{"compound": "cubic InN", "method": "SevenNet-l3i5+D3(BJ) (machine-learned potential)", "remark": "without LO-TO splitting", "highest zone-center phonon frequency [cm-1]": 441, "observed": "InN (F-43m): highest zone-centre phonon 457 cm⁻¹ (film, Raman scattering)"}
{"compound": "AlN", "space_group": "F-43m, No. 216", "system": "+2% biaxial strain in the (111) plane, other dimensions held", "method": "PBE+D3(BJ)-ATM", "remark": "without LO-TO splitting", "highest zone-center phonon frequency [cm-1]": 627, "observed": "AlN (F-43m): highest zone-centre phonon 646 cm⁻¹ (film, infrared spectroscopic ellipsometry)"}
{"compound": "Ge3C", "space_group": "P3m1, No. 156", "method": "MACE-MPA-0 (machine-learned potential)", "remark": "without LO-TO splitting", "highest zone-center phonon frequency [cm-1]": 571}
{"compound": "KSrCO3F", "space_group": "P-6m2, No. 187", "system": "+1.5% uniaxial strain along [0001]", "method": "DFT-PBEsol", "remark": "without LO-TO splitting", "highest zone-center phonon frequency [cm-1]": 1430}
{"compound": "GaAlNSb", "space_group": "P3m1", "method": "PET-OMAD-S (machine-learned potential)", "remark": "without LO-TO splitting", "highest zone-center phonon frequency [cm-1]": 570}
{"compound": "WSe2", "space_group": "P63/mmc, No. 194", "system": "on the lattice of WS2", "method": "optB88-vdW", "remark": "without LO-TO splitting", "highest zone-center phonon frequency [cm-1]": 319, "observed": "unstrained WSe2 (P63/mmc): highest zone-centre phonon 310 cm⁻¹ (resonant Raman scattering)"}
{"compound": "B3NP2", "space_group": "Imm2, No. 44", "method": "DFT-PBEsol", "remark": "without LO-TO splitting", "highest zone-center phonon frequency [cm-1]": 973}
{"compound": "Ru", "system": "-3.6% biaxial strain in the (11-20) plane, other dimensions held", "method": "MACE-MPA-0 (machine-learned potential)", "remark": "without LO-TO splitting", "highest zone-center phonon frequency [cm-1]": 307}
{"compound": "Ge3Si", "space_group": "P-4m2", "system": "+4.5% shear strain between [100] and [001]", "method": "vdW-DF", "remark": "without LO-TO splitting", "highest zone-center phonon frequency [cm-1]": 369}
{"compound": "ordered Na1.5Li1.5P", "space_group": "P3m1, No. 156", "method": "PET-MAD-S 1.6 (machine-learned potential)", "remark": "without LO-TO splitting", "highest zone-center phonon frequency [cm-1]": 361}
{"compound": "TlI", "system": "2D slab", "method": "DFT-PBEsol", "remark": "without LO-TO splitting", "highest zone-center phonon frequency [cm-1]": 89}
{"compound": "HfZrGe2O8", "space_group": "C222", "method": "DFT-PBE", "remark": "without LO-TO splitting", "highest zone-center phonon frequency [cm-1]": 814}
{"compound": "FeCo2Pd", "space_group": "C2/m, No. 12", "method": "EAM (force field)", "remark": "without LO-TO splitting", "highest zone-center phonon frequency [cm-1]": 309}
{"compound": "Ruddlesden-Popper Ba2SnO4", "space_group": "I4/mmm", "method": "DFT-PBE", "remark": "without LO-TO splitting", "highest zone-center phonon frequency [cm-1]": 557}
{"compound": "Pb2GaSbO6", "space_group": "P4/mmm, No. 123", "method": "DFT-PBE", "remark": "without LO-TO splitting", "highest zone-center phonon frequency [cm-1]": 663}
{"compound": "GaAlCO", "space_group": "P63mc, No. 186", "method": "MACE-MPA-0 (machine-learned potential)", "remark": "without LO-TO splitting", "highest zone-center phonon frequency [cm-1]": 632}